formula, space group, functional, remark, result, observed
monoclinic Cd2Ge2AsP3, "C2, No. 5", GGA-PBEsol, -, reciprocal of the direction-averaged inverse hole effective mass 0.103 m_0; median energy of optical transitions 3.266 eV; mixing enthalpy with respect to I-42d CdGeP2 and I-42d CdGeAs2 2.859 meV per atom, -
tetragonal Sr5Bi2O2, "P4/mmm, No. 123", SCAN, -, reciprocal of the direction-averaged inverse hole effective mass 0.196 m_0, -
YMoN3, P21/m, LDA, doubtful, reciprocal of the direction-averaged inverse hole effective mass 0.717 m_0, -
NaBaSr3Ta3O12, R-3m, r2SCAN+rVV10, doubtful, reciprocal of the direction-averaged inverse hole effective mass 1.149 m_0, -
trigonal CdAt2, "P-3m1, No. 164", HLE16, -, reciprocal of the direction-averaged inverse hole effective mass 0.876 m_0, -
orthorhombic KNaPdSe2, "Cmc21, No. 36", r²SCAN, -, reciprocal of the direction-averaged inverse hole effective mass 1.750 m_0, -
tetragonal Al10As8BiP, "P-4, No. 81", MGGAC, -, reciprocal of the direction-averaged inverse hole effective mass 0.375 m_0, -
triclinic Rb3KThSe4, "P1, No. 1", GGA-PBEsol, doubtful, reciprocal of the direction-averaged inverse hole effective mass 1.306 m_0, -
monoclinic Ir2I5Br, "Cm, No. 8", rVV10, doubtful, reciprocal of the direction-averaged inverse hole effective mass 1.891 m_0, -
monoclinic Hf3Zr3S2Se10, "Cm, No. 8", rev-vdW-DF2, -, reciprocal of the direction-averaged inverse hole effective mass 0.299 m_0; mixing enthalpy with respect to P31m Zr3SSe5 and P31m Hf3SSe5 0.586 meV per atom, -
orthorhombic Sc2S2BrI, "Pmm2, No. 25", GLLB-SC, -, reciprocal of the direction-averaged inverse hole effective mass 0.546 m_0, -
monoclinic HfSi3Ge3C7, "Cm, No. 8", GFN1-xTB (tight binding), doubtful, reciprocal of the direction-averaged inverse hole effective mass 4.492 m_0, -
CsSnBiI5Br, Cc, GGA-PBEsol, -, reciprocal of the direction-averaged inverse hole effective mass 1.676 m_0, -
monoclinic TlZnCl3, "C2/m, No. 12", r²SCAN, -, reciprocal of the direction-averaged inverse hole effective mass 1.241 m_0, -
orthorhombic CuAl2AsSe2, "F222, No. 22", BEEF-vdW, -, reciprocal of the direction-averaged inverse hole effective mass 0.358 m_0, -
Rb2Na2Pb4SbAs3, Cm, r²SCAN, -, reciprocal of the direction-averaged inverse hole effective mass 0.420 m_0; modulus of rigidity (Hill average) 12.93 GPa; VRH Young's modulus 32.71 GPa; maximum zone-centre vibrational frequency of the computational cell 179.1 1/cm; mixing enthalpy with respect to P3m1 RbNaPb2As2 and P3m1 RbNaPb2Sb2 4.026 meV per atom; polycrystalline Poisson's ratio ν (Hill average) 0.265, -
BeZn2SeTe2, P3m1, BEEF-vdW, -, reciprocal of the direction-averaged inverse hole effective mass 0.255 m_0, -
monoclinic Y4N2STeSe, "Cm, No. 8", LDA, -, reciprocal of the direction-averaged inverse hole effective mass 0.411 m_0, -
orthorhombic Cd2Hg4Zn6Te3Se9, "Fmm2, No. 42", r²SCAN, -, reciprocal of the direction-averaged inverse hole effective mass 0.167 m_0; mixing enthalpy with respect to Pmm2 CdHg2Zn3Se6 and Pmm2 CdHg2Zn3Te6 9.748 meV per atom, -
Li5CuO4, P-1, r2SCAN-L, doubtful, reciprocal of the direction-averaged inverse hole effective mass 2.519 m_0, -
cubic NaBa2O6At, "Fm-3m, No. 225", HSE, doubtful, reciprocal of the direction-averaged inverse hole effective mass 1.737 m_0, -
YIn2GaAl3N7, Cm, r²SCAN, doubtful, reciprocal of the direction-averaged inverse hole effective mass 0.748 m_0, -
monoclinic AgAlSiTe2Se2, "C2, No. 5", LDA, doubtful, reciprocal of the direction-averaged inverse hole effective mass 0.772 m_0, -
rhombohedral MgAl2SnO6, "R3, No. 146", OFR2, -, reciprocal of the direction-averaged inverse hole effective mass 1.783 m_0, -
monoclinic Ba3Sr3TiO8, "C2/m, No. 12", r²SCAN, doubtful, reciprocal of the direction-averaged inverse hole effective mass 1.015 m_0, -
Rb6Te5Se, P31m, r²SCAN, -, reciprocal of the direction-averaged inverse hole effective mass 1.412 m_0, -
CuAlSeTe, Cc, HSE, -, reciprocal of the direction-averaged inverse hole effective mass 0.348 m_0, -
tetragonal CuInSe2, "I-42m, No. 121", PBEsol+D3(BJ), -, reciprocal of the direction-averaged inverse hole effective mass 3.001 m_0, "CuInSe2 (chalcopyrite, I-42d): hole mass 0.73 m_e"
trigonal RbLiGeF6, "P312, No. 149", GGA-PBEsol, doubtful, reciprocal of the direction-averaged inverse hole effective mass 8.249 m_0, -
tetragonal LaYNb2O8, "I-4, No. 82", optB88-vdW, doubtful, reciprocal of the direction-averaged inverse hole effective mass 2.124 m_0, -
monoclinic Sn3Si2GeN8, "Cm, No. 8", HLE16, -, reciprocal of the direction-averaged inverse hole effective mass 0.830 m_0, -
orthorhombic Ba3TaN3, "Cmcm, No. 63", HSE, -, reciprocal of the direction-averaged inverse hole effective mass 1.307 m_0, -